Crystal	Space group	experiment	Method	Volume per atom [Å^3/atom]
half-Heusler NiPbTi	-	-	r2SCAN meta-GGA	18
GeLaSr	Pnma	-	r2SCAN meta-GGA	32
Ag2MgInTe4	I-4	-	r2SCAN+rVV10	33
IrK2O12Te3	C2/m	-	r2SCAN meta-GGA	14
NbRhTa2	Ama2	-	r2SCAN meta-GGA	17
Ti3CTe3	P21/m	-	r2SCAN meta-GGA	21
C8H6BrIN2O3	P-1	volume = 13.09 Å³/atom (293 K, diffraction)	r2SCAN+rVV10	12
Ag3In4	P6/mmm	-	r2SCAN meta-GGA	22
Bi2Pd2Pt	R-3m	-	r2SCAN meta-GGA	21
Bi2CeCs3Se6	C2/m	-	r2SCAN+rVV10	34
CoDy5Sb2	Pnma	-	r2SCAN+rVV10	26
HfIrAl	Cmcm	-	r2SCAN meta-GGA	17
AgTlPo	Pnma	-	r2SCAN+rVV10	29
Cu3Ni(OH)6Br2	R-3m	-	r2SCAN+U	11
F7NpRb3	Cm	-	r2SCAN+U	21
IrRh3Y4	P4/mmm	-	r2SCAN meta-GGA	20
TbTaO4	C2/c	-	r2SCAN meta-GGA	12
Ba8CuSi16	Pm	-	r2SCAN meta-GGA	29
Ag14AlIn	Amm2	-	r2SCAN meta-GGA	17
BeBr4GaK	P2_1/m	-	r2SCAN+rVV10	29
CoFeRh2Ta2Zn2	P-4m2	-	r2SCAN meta-GGA	14
NiFe2Br8	C2/m	-	r2SCAN+U+rVV10	29
GaGd3O	Pm-3m	-	r2SCAN meta-GGA	22
Ce2Cl9Na4	P-3c1	-	r2SCAN+U	28
Ga3Hf10Sb3	P-62m	-	r2SCAN meta-GGA	20
Pa2Am4O11	C2	-	r2SCAN meta-GGA	14
FeIrRh3	P2_1/m	-	r2SCAN meta-GGA	14
BiPd9Pt2	P4/mmm	-	r2SCAN meta-GGA	16
Y7FeCl12	R-3	-	r2SCAN+rVV10	27
B5InIr6	C2/m	-	r2SCAN meta-GGA	13
Co4Ni15Pd	P4/mmm	-	r2SCAN meta-GGA	11
CoCuFe2Pt4	P4mm	-	r2SCAN meta-GGA	14